First-principles data

crystal & space group & system & functional & remark & result & expt. \\
\hline
L10 TiGa & - & - & revPBE & - & density of states within about 0.2 eV of the Fermi level 0.691 states/eV per atom; mean Fermi velocity 4.272 10⁵ m/s & - \\
hexagonal NiSe & - & (101̄0) facet, 9.5 Å film & DFT (PBEsol) & - & density of states within about 0.2 eV of the Fermi level 0.631 states/eV per atom & - \\
Nb₂C & - & film with its surfaces parallel to the (101̄0) planes, about 8 Å thick, with V for the outermost Nb & DFT (PBE) & - & density of states within about 0.2 eV of the Fermi level 0.704 states/eV per atom; spin polarisation near the Fermi level 22.98 %; largest spin moment on one atom 1.864 μB & - \\
Heusler ScCu₂In & - & (110) facet, 8.9 Å film & DFT (PBEsol) & - & density of states within about 0.2 eV of the Fermi level 0.577 states/eV per atom & - \\
cubic YHg & Pm3̄m & (110) facet, 10.4 Å film & DFT (PBEsol) & doubtful & density of states within about 0.2 eV of the Fermi level 1.262 states/eV per atom & - \\
orthorhombic ordered Ta₀.₅Nb₀.₅N & Imm2 & - & DFT (r2SCAN) & - & density of states within about 0.2 eV of the Fermi level 0.047 states/eV per atom & - \\
CrP & P63/mmc & (11-20) surface, 6.0 Å film & DFT (LDA) & doubtful & density of states within about 0.2 eV of the Fermi level 1.006 states/eV per atom & - \\
NbC & F-43m & - & revPBE & - & density of states within about 0.2 eV of the Fermi level 0.501 states/eV per atom; mean Fermi velocity 5.291 10⁵ m/s & - \\
monoclinic ordered In₀.₅Ga₀.₅Sb & Cm & (010) facet, 11.4 Å film & DFT (PBEsol) & - & density of states within about 0.2 eV of the Fermi level 0.421 states/eV per atom & - \\
FeB & Pnma & - & LDA (VWN) & - & density of states within about 0.2 eV of the Fermi level 0.822 states/eV per atom; spin polarisation near the Fermi level -77.56 %; largest spin moment on one atom 1.130 μB & ordered moment = 1.1 μB (for Fe, 4 K, magnetisation) \\
rutile VO2 & P42/mnm & - & AM05 & - & density of states within about 0.2 eV of the Fermi level 0.538 states/eV per atom; spin polarisation near the Fermi level 73.07 %; largest spin moment on one atom 0.776 μB & - \\
tetragonal TaSiAs & P4/nmm & (100) facet, 8.7 Å film & r²SCAN+rVV10 & - & density of states within about 0.2 eV of the Fermi level 0.439 states/eV per atom & - \\
trigonal In₃AsSb₂ & P3̄m1 & (112̄0) facet, 4.1 Å film & DFT (r2SCAN) & doubtful & density of states within about 0.2 eV of the Fermi level 0.069 states/eV per atom & - \\
rock salt VC & Fm3̄m & (001) facet, 6.2 Å film & DFT (PBEsol) & - & density of states within about 0.2 eV of the Fermi level 0.574 states/eV per atom & - \\
SnBi & - & film with its surfaces parallel to the (001) planes, about 10 Å thick, with Zn for the outermost Sn & DFT (LDA) & doubtful & density of states within about 0.2 eV of the Fermi level 0.572 states/eV per atom & - \\
orthorhombic MnFeB₂ & Pmc2₁ & (010) facet, 4.0 Å film & DFT (PBEsol) & - & density of states within about 0.2 eV of the Fermi level 0.768 states/eV per atom; spin polarisation near the Fermi level 14.89 %; largest spin moment on one atom 2.081 μB & - \\
Co₂GaAs & - & film with its surfaces parallel to the (001) planes, about 9 Å thick (on the ordered crystal's own axes), with Fe for the outermost Co & DFT (PBE) & - & density of states within about 0.2 eV of the Fermi level 0.812 states/eV per atom; spin polarisation near the Fermi level -36.66 %; largest spin moment on one atom 2.338 μB & - \\
CuPt-type PtAg & - & (112̄0) facet, 9.7 Å film & DFT (PBEsol) & doubtful & density of states within about 0.2 eV of the Fermi level 0.491 states/eV per atom & - \\
TaWMo2 & Cmm2 & (010) surface, 6.8 Å film & DFT (PBE) & - & density of states within about 0.2 eV of the Fermi level 0.961 states/eV per atom & - \\
orthorhombic Ca₂PdCd & Amm2 & - & revPBE & - & density of states within about 0.2 eV of the Fermi level 0.588 states/eV per atom; mean Fermi velocity 4.875 10⁵ m/s & - \\
1T-PtSSe & - & 2D sheet, 3 layers & DFT (LDA) & doubtful & density of states within about 0.2 eV of the Fermi level 0.139 states/eV per atom & - \\
orthorhombic Ta₂WMo₂ & Fmmm & (010) facet, 4.6 Å film & DFT (r2SCAN) & - & density of states within about 0.2 eV of the Fermi level 1.136 states/eV per atom & - \\
orthorhombic TiMo₂ & Fmmm & (010) facet, 6.9 Å film & DFT (PBE) & - & density of states within about 0.2 eV of the Fermi level 1.402 states/eV per atom & - \\
orthorhombic NaSn₂ & Fmmm & - & DFT (PBEsol) & - & density of states within about 0.2 eV of the Fermi level 0.421 states/eV per atom; mean Fermi velocity 9.370 10⁵ m/s & - \\
monoclinic CoNiSi₄ & C2/m & (001) facet, 6.4 Å film & DFT (PBEsol) & - & density of states within about 0.2 eV of the Fermi level 0.415 states/eV per atom & - \\
orthorhombic IrNiGaBi & Pmn2₁ & (100) facet, 7.8 Å film & DFT (LDA) & - & density of states within about 0.2 eV of the Fermi level 0.557 states/eV per atom & - \\
tetragonal SrSnP & P4/nmm & (100) facet, 10.8 Å film & DFT (r2SCAN) & doubtful: the average over energy may be far from the value at the Fermi level itself, and can even change the other way & density of states within about 0.2 eV of the Fermi level 0.320 states/eV per atom & - \\
Hf2S & P63/mmc & (10-10) surface, 5.8 Å film & DFT (PBEsol) & - & density of states within about 0.2 eV of the Fermi level 1.215 states/eV per atom & - \\
trigonal InAuNiSn & P3m1 & - & DFT (PBE) & - & density of states within about 0.2 eV of the Fermi level 0.495 states/eV per atom; mean Fermi velocity 7.698 10⁵ m/s & - \\
Hf3AlN & Cmcm & - & RPBE & - & density of states within about 0.2 eV of the Fermi level 0.471 states/eV per atom & - \\
tetragonal TiNiAl₂ & I4/mmm & - & DFT (PBE) & - & density of states within about 0.2 eV of the Fermi level 1.030 states/eV per atom; mean Fermi velocity 2.170 10⁵ m/s; spin polarisation near the Fermi level 13.85 %; largest spin moment on one atom 0.677 μB & - \\
MoC & - & film with its surfaces parallel to the (112̄0) planes, about 7 Å thick, with Ge for the outermost C & DFT (PBE) & - & density of states within about 0.2 eV of the Fermi level 0.600 states/eV per atom & - \\